Calculated properties

Formula, Symmetry, System, Theory, Result, lab value
Bi₄Ni₃La₃, I4̄3d, -, r²SCAN, absorptive part of the interband relative permittivity at 3 eV 13; absorptive part of the interband relative permittivity at 5 eV 9.2, -
MnC₁₂N₄H₈Se₂Cl₂, P1̄, -, r2SCAN+rVV10, bulk modulus B0 17 GPa, -
C₁₄H₁₀O₂N₂Cl₂, P1̄, -, r2SCAN+rVV10, me* (DOS) 2.7 m_e; NC (300 K) 1.1e+20 cm⁻³; energy difference between the first and second conduction bands 1.44 eV; hole effective mass mh* 2.4 m_e; density of states effective mass of holes 5.4 m_e; 300 K effective density of valence-band states NV 3.1e+20 cm⁻³, -
Sn₆CaSr₂, C2/m, -, r²SCAN, L* value 81; CIELAB red-green coordinate a* 0.00; b* 1; chroma (C*ab) 1, -
SnCa₂SbN, P4/mmm, 121Sb Mössbauer parameters, r²SCAN, Sb IS vs. InSb 0.00 mm/s; Sb quadrupole coupling constant 9.44 mm/s; main component Vzz of the EFG tensor at Sb -21.5 ×10²¹ V/m²; asymmetry parameter η of the Sb EFG tensor 0.00, -
MgRh3Si7, R-3c, -, r²SCAN, intensity reflection coefficient at 450 nm 51 %; intensity reflection coefficient at 550 nm 47 %; intensity reflection coefficient at 633 nm 48 %; intensity reflection coefficient at 650 nm 48 %, -
IrNiSrGe₂, I4̄m2, -, r²SCAN, magnitude of e²qQ/h at the Ni site 11.4 MHz; highest pure quadrupole resonance frequency of nickel 5.70 MHz; main component Vzz of the EFG tensor at Ge -6.64 ×10²¹ V/m²; asymmetry parameter η of the Ge EFG tensor 0.96; magnitude of e²qQ/h at the Ge site 31.5 MHz; highest pure quadrupole resonance frequency of germanium 4.82 MHz, -
MgAu3, I4/mmm, -, r²SCAN, volume 17 Å³ per atom, MgAu3 (Cmcm): volume 16.92 Å³/atom (diffraction)
K3Er2SbTe6, C2/m, -, r2SCAN+rVV10, electron effective mass 1.60 m_e, -
PtBaAs₂, Cm, -, r2SCAN+rVV10, mean atoms-in-molecules (AIM) charge on Ba 1.33 e; mean atoms-in-molecules (AIM) charge on Pt -0.62 e; mean atoms-in-molecules (AIM) charge on As -0.36 e, -
C₁₈H₂₀Au₂N₈, P1̄, -, r2SCAN+rVV10, effective hole mass along a direction 2° from the a axis 4.1 m_e; effective mass of holes at 3° to the ac-plane normal 25 m_e, -
Ta₄BaO₆, P4/mmm, -, r²SCAN, average QTAIM atomic volume of Ba 21.7 Å³; average QTAIM atomic volume of Ta 12.6 Å³; average QTAIM atomic volume of O 11.9 Å³, -
Ti3MoIr, Cmcm, -, r²SCAN, bulk modulus B0 179 GPa, -
AuCuPd₄, P4/mmm, -, r²SCAN, L* value 84; CIELAB red-green coordinate a* 0.00; b* 6; chroma (C*ab) 6, -
Rb2Ag2USe4, C2/m, -, r2SCAN+rVV10 shifted to the HSE06 gap, refractive index at 589 nm nearly normal to the ab plane 2.36; principal refractive index at 589 nm (7° from a) 2.64; nb(589 nm) 2.65, -
Tl₂CsSb₂Cl₉, P3̄m1, -, r2SCAN+rVV10, basal-plane hole effective mass 1.2 m_e; effective hole mass along the crystallographic c axis 0.39 m_e, -
ScZr6Zn, Amm2, -, r²SCAN, intensity reflection coefficient at 450 nm 58 %; intensity reflection coefficient at 550 nm 58 %; intensity reflection coefficient at 633 nm 59 %; intensity reflection coefficient at 650 nm 59 %, -
NaSbTe₂, R3̄m, -, r2SCAN shifted to the HSE06 gap with spin–orbit coupling, computed absorption onset energy minus bandgap 0.25 eV; threshold energy for direct absorption of 10 per micrometer 1.45 eV; α at 589 nm (direct transitions only) 36 per μm; ideal PCE at 0.5 μm absorber thickness (direct transitions only) 24.8 %, -
TaCr₂Ba₄S₉, P321, -, r²SCAN, electron effective mass 2.60 m_e, -
Tl3MnV2F9, P-3m1, -, r2SCAN+U, mean atoms-in-molecules (AIM) charge on Tl 0.88 e; mean atoms-in-molecules (AIM) charge on Mn 1.65 e; mean atoms-in-molecules (AIM) charge on V 1.63 e; mean atoms-in-molecules (AIM) charge on F -0.84 e, -
BaRh2Sn2, I4/mmm, -, r²SCAN, bulk modulus B0 66 GPa, -
BaMoO4, C2/m, -, r²SCAN, me* (DOS) 8.5 m_e; NC (300 K) 6.2e+20 cm⁻³; energy difference between the first and second conduction bands 0.00 eV; hole effective mass mh* 15 m_e; density of states effective mass of holes 11 m_e; 300 K effective density of valence-band states NV 9.2e+20 cm⁻³, -
PuBr₂Cl₃, Cm, -, r2SCAN+rVV10, dNN(Pu–Cl) 2.46 Å; dNN(Pu–Br) 2.62 Å, -
SnMgP₂O₇, P1̄, -, r²SCAN, hole mass 5° off [11̄1] 1.7 m_e; effective hole mass along a direction 18 degrees from the crystallographic b axis 2.6 m_e; hole mass 6° off [101̄] 3.1 m_e, -
AuZrHf, P4/mmm, -, r²SCAN, second-order elastic constant C11 210 GPa; second-order elastic constant C12 80.1 GPa; second-order elastic constant C13 115 GPa; second-order elastic constant C33 175 GPa; second-order elastic constant C44 77.4 GPa; second-order elastic constant C66 46.0 GPa, -
NH4CuPO4·H2O, P21/c, -, HSE, computed smallest valence-to-conduction band separation at the same k-point 4.34 eV, -
CrInCuTe₃, P2₁/m, -, r2SCAN+rVV10, average QTAIM atomic volume of Cu 13.9 Å³; average QTAIM atomic volume of In 24.5 Å³; average QTAIM atomic volume of Cr 12.4 Å³; average QTAIM atomic volume of Te 33.7 Å³, -
SmAsS, Pnma, -, r²SCAN, Sm 5d partial density of states at the Fermi level per eV per Sm atom 0.006; As 4s partial density of states at the Fermi level per eV per As atom 0.003; As 4p partial density of states at the Fermi level per eV per As atom 0.008; S 3p partial density of states at the Fermi level per eV per S atom 0.001, -
C₁₀H₁₃NO₆, P1, -, r2SCAN+rVV10 shifted to the HSE06 gap, threshold energy for direct absorption of 1 per micrometer 5.50 eV; computed absorption onset energy minus bandgap 0.09 eV; threshold energy for direct absorption of 10 per micrometer 5.80 eV; α at 589 nm (direct transitions only) 0.00 per μm; ideal PCE at 0.5 μm absorber thickness (direct transitions only) 0.0 %, -
BaCu₂As₂O₈, P1̄, -, r²SCAN, second-order elastic constant C11 109 GPa; second-order elastic constant C12 30.1 GPa; second-order elastic constant C13 22.7 GPa; second-order elastic constant C22 62.8 GPa; second-order elastic constant C23 44.7 GPa; second-order elastic constant C33 154 GPa, -
AlCsP₂Se₆S, C2, -, r2SCAN+rVV10, E_form -0.6 eV atom⁻¹, -
Al₄NiHo, Cmcm, -, r²SCAN, ħω_p 4.44 eV; root-mean-square Fermi velocity 6.17 ×10⁵ m/s; figure of merit ρ0λ 16.6 ×10⁻¹⁶ Ω m²; smallest intraband plasma frequency 2.91 eV; largest principal plasma frequency 5.22 eV; resistivity–mean free path product along the best axis 12.2 ×10⁻¹⁶ Ω m², -